DFT results

Task: estimate the HSEsol result for Pb15CdTe16 [Im-3m].
Answer: average volume per atom 33.0 Å³ per atom

Q: What does DFT (r2SCAN) give for Fe3Mn3Si2 [R3m]?
A: The enthalpy of formation is -0.20 eV/atom.

Q: What does the study of a defect in HSE06 (with r2SCAN+rVV10's lattice and size correction) give for Se_V in V2O5 [Pnma]?
A: The HSE06 defect acceptor level above the VBM is 2.62 eV and the HSE06 ionization energy of the deepest defect level, measured from the nearer band edge is 1.07 eV.

Task: estimate the DFT (r2SCAN) result for the (100) surface plane of half-Heusler NiMgSb (spin-unpolarized).
Answer: work function Φ 4.05 eV

Task: estimate the DFT (r2SCAN) result for Fe4MnVSi2 [P4/mmm].
Answer: enthalpy of formation -0.27 eV/atom

Task: estimate the DFT (r2SCAN) result for the (111) surface plane of CuPt2Er [P4/mmm].
Answer: γ_surf 1.45 J/m^2

Q: What does hybrid DFT (HSE06) give for pyrochlore La2Hf2O7 [Fd-3m]?
A: The calculated band gap E_g is 6.00 eV.
In experiments on La2Hf2O7 (pyrochlore, Fd-3m), the optical gap is 5.55 eV (film, indirect, annealed at 950 C, transmittance Tauc plot).

Q: What does DFT (r2SCAN) give for the (10-12) surface plane of Al6Ga2Co [P-62m] (spin-unpolarized)?
A: The work function Φ is 4.23 eV.

Q: What does DFT (r2SCAN) give for the (11-20) surface plane of SnPt2Gd [P63/mmc]?
A: The γ_surf is 1.29 J/m^2.

Task: estimate the DFT (r2SCAN) result for Rh2Cr2C [R-3m].
Answer: incompressibility 234 GPa

Q: What does DFT (r2SCAN) give for Ti2Pd9Tl [P4/mmm]?
A: The net magnetic moment μ is 0.00 μ_B/atom.

Q: What does r2SCAN+rVV10 give for the (201) surface plane of Sc4As3Te [Cmmm]?
A: The γ_surf is 0.77 J/m^2.

Task: estimate the DFT (r2SCAN) result for Pt3Ba2 [R-3m].
Answer: calculated density 11.22 g/cm^3, energy relative to competing phases 131 meV/atom, atomisation energy per atom 4.99 eV/atom and N(E_F) 0.25 per eV per atom

Q: What does hybrid DFT (HSE06) give for cubic Sr2Si [Fm-3m]?
A: The enthalpy of formation is -0.39 eV/atom.
Experimentally, Sr2Si (Pnma) has a formation enthalpy of -119.1 kJ/mol (powder, 298 K, Knudsen effusion mass spectrometry and weight loss).

Task: estimate the hybrid DFT (HSE06) result for Al2Ge2O7 [P-31m].
Answer: calculated E_g (direct) 5.85 eV and bandgap calculated with spin–orbit coupling (SOC) 5.82 eV

Q: What does r2SCAN, against HSE06's band edges give for Ca_i in IrY3O6 [R-3]?
A: The donor energy level below the bottom of the conduction band is 2.72 eV, the energy of the defect's acceptor level (E_VBM = 0) is 1.13 eV and the depth of the defect's deepest level from the nearer band edge is 1.82 eV.

Q: What does r2SCAN+U give for Ti7Fe13O30 [P1]?
A: The calculated E_g (direct) is 0.78 eV.

Task: estimate the TDDFT on the F centre (PBE0, in an embedded cluster) result for KLiSe [P4/nmm].
Answer: TDDFT mean energy of the F-centre absorption band 2.50 eV, TDDFT transition energy of the lowest F-center sub-band 2.33 eV and splitting of the F-center band components at the TD-DFT level 0.25 eV

Q: What does DFT (r2SCAN) give for the (100) surface plane of BeCu7 [Fm-3m]?
A: The γ_surf is 1.74 J/m^2.

Task: estimate the DFT (r2SCAN) result for the (10-14) surface plane of ZrHfN2 [R-3m] (remark: on (10−14), next to Zr).
Answer: dissociation barrier of adsorbed H2 (r2SCAN) 0.52 eV, E_a(H2(g) dissociative adsorption, r2SCAN) 0.34 eV and r2SCAN transition-state energy for H2 dissociation 0.34 eV

Task: estimate the DFT (r2SCAN) result for 2H-Ag.
Answer: calculated density 10.33 g/cm^3, energy relative to competing phases 5 meV/atom, atomisation energy per atom 2.86 eV/atom and N(E_F) 0.28 per eV per atom
Experiment gives Ag (Fm-3m) a cohesive energy of 69.12 kcal/mol (heat of atomization). Experiment gives Ag (cubic close-packed, Fm-3m) a density of 10.5 g/cm³.

Q: What does DFT (r2SCAN) give for Ti5Nb [Cm]?
A: The incompressibility is 114 GPa.

Q: What does DFT (r2SCAN) give for Lu8ZnAl4O18 [P21] (no spin)?
A: The calculated density is 7.77 g/cm^3 and the atomisation energy per atom is 6.73 eV/atom.

Q: What does DFT (r2SCAN) give for Zr5Sb3S [P63/mcm]?
A: The average volume per atom is 21.0 Å³ per atom.

Q: What does band alignment (HSE06, as a correction to r2SCAN+rVV10) give for the (110) surface plane of Ga2MgSiN4 [Pmn21] (against: InP) (remark: about 0.6 eV more on a face of like energy)?
A: The HSE06 hole injection barrier from InP at the lowest-energy surface is 0.41 eV and the minimum band offset relative to InP (HSE06) is 0.41 eV.

Task: estimate the DFT (r2SCAN) result for MnTaGe [P-62m].
Answer: mean E_vac for a set of vacancies 1.47 eV

Q: What does DFT (r2SCAN) give for DyGdC4 [Cmmm]?
A: The calculated density is 7.20 g/cm^3, the energy relative to competing phases is 43 meV/atom and the N(E_F) is 0.27 per eV per atom.

Task: estimate the DFT (r2SCAN) result for HfCuGe [Pnma].
Answer: average volume per atom 15.7 Å³ per atom

Q: What does DFT (r2SCAN) give for InSc23Ba24O60 [Pm]?
A: The enthalpy of formation is -3.38 eV/atom.

Q: What does DFT (r2SCAN) give for MoYN2 [P2/c]?
A: The G is 127 GPa and the Young's modulus E is 316 GPa.

Q: What does r2SCAN+rVV10 give for NbMn2S6 [P-31m]?
A: The calculated density is 3.88 g/cm^3, the energy relative to competing phases is 76 meV/atom, the atomisation energy per atom is 4.45 eV/atom and the N(E_F) is 0.34 per eV per atom.

Task: estimate the DFT (r2SCAN) result for Au2MgScSi2 [P-6m2].
Answer: net magnetic moment μ 0.00 μ_B/atom